First-principles data

L21 Ru2MnSi
functional: r2SCAN meta-GGA
calculated electronic band gap: 0.00 eV

CoFe4AlO8 (R3m)
functional: r2SCAN+U
maximum local magnetic moment: 3.96 μ_B
magnetisation μ0M: 1.27 T
min(E_non-FM) − EFM: -65 meV per magnetic atom

CuZn2AlS4 (I-4)
functional: GGA-PBE
theoretical density: 3.73 g/cm3
formation energy ΔEcp relative to the most competing phases: 3 meV per atom
cohesion energy: 3.49 eV/atom

MgFe2Ge2 (I4/mmm)
functional: GGA-PBE
magnetization M: 0.70 μB per atom

CsSc(SeO3)2 (R-3m)
functional: GGA-PBE
volume: 19.0 Å³ per atom
measured: CsSc(SeO3)2 (Pnma): volume 17.12 Å³/atom (298 K, diffraction)

SrMnP2 (Amm2)
functional: r2SCAN meta-GGA
E_f: -0.98 eV/atom

orthorhombic yttrium orthoferrite (Pnma)
functional: r2SCAN+U
maximum local magnetic moment: 3.94 μ_B
magnetisation μ0M: 0.00 T
min(E_non-FM) − EFM: -206 meV per magnetic atom
measured: saturation magnetisation 0.0106 T (orthoferrite (perovskite), 298 K, weak net moment of canted antiferromagnet)

inverse spinel magnesium orthotitanate (Imma)
functional: r2SCAN meta-GGA
electronic part of the relative permittivity at the r²SCAN level: 3.87

NaBO2 (Pa-3)
functional: GGA-PBE
theoretical density: 2.00 g/cm3
formation energy ΔEcp relative to the most competing phases: 185 meV per atom
cohesion energy: 5.47 eV/atom
measured: NaBO2 (hexagonal, R-3c): density 2.464 g/cm³

rock-salt MgS (Fm-3m)
functional: r2SCAN meta-GGA
E_f: -1.68 eV/atom
measured: formation enthalpy -346 kJ/mol (298.15 K)

LiMn4AlAs4 (I-42m)
functional: r2SCAN meta-GGA
theoretical density: 4.47 g/cm3
cohesion energy: 3.44 eV/atom

full-Heusler Ti2FeAl (Fm-3m)
functional: GGA-PBE
maximum local magnetic moment: 1.46 μ_B
magnetisation μ0M: 0.00 T
spin polarization ratio at the Fermi energy (absolute value): 0.0 %
min(E_non-FM) − EFM: -8 meV per magnetic atom

Ba5NiSn2 (Fmmm)
functional: r2SCAN meta-GGA
volume: 40.5 Å³ per atom

Tl4Au5Te4 (C2/m)
functional: GGA-PBEsol
E_f: -0.12 eV/atom

SrIr2Si2 (I4/mmm)
functional: r2SCAN meta-GGA
E_f: -0.96 eV/atom

NpNi5 (P6/mmm)
functional: r2SCAN meta-GGA
E_f: -0.22 eV/atom

CsTaS3 (Cmc21)
functional: r2SCAN meta-GGA
volume: 30.9 Å³ per atom

Ca4Mn3O7 (R3)
functional: r2SCAN+U
formation energy ΔEcp relative to the most competing phases: 22 meV per atom

lead iron tantalate (R3)
functional: r2SCAN meta-GGA
maximum local magnetic moment: 3.87 μ_B
magnetisation μ0M: 0.00 T
min(E_non-FM) − EFM: -27 meV per magnetic atom
measured: Pb2FeTaO6 (alloy, R3m): ordered moment 3.08 μB (for Fe, 10 K, neutron powder diffraction)

Li4Co3CrO8 (P-3m1)
functional: r2SCAN+U
volume: 8.2 Å³ per atom

perovskite lanthanum yttrium oxide
functional: the RPA on formation and cohesion (on PBEsol's orbitals)
compound formation energy from RPA total energies: -3.70 eV/atom

Tl2NiMnCl6 (P4/mmm)
functional: r2SCAN+U+rVV10
E_f: -1.27 eV/atom

Ag2MnV2O8 (P1)
functional: r2SCAN+U
magnetization M: 0.00 μB per atom

Cs2CrTiN4 (F-43m)
functional: r2SCAN+rVV10
theoretical density: 4.81 g/cm3
formation energy ΔEcp relative to the most competing phases: -22 meV per atom
cohesion energy: 4.58 eV/atom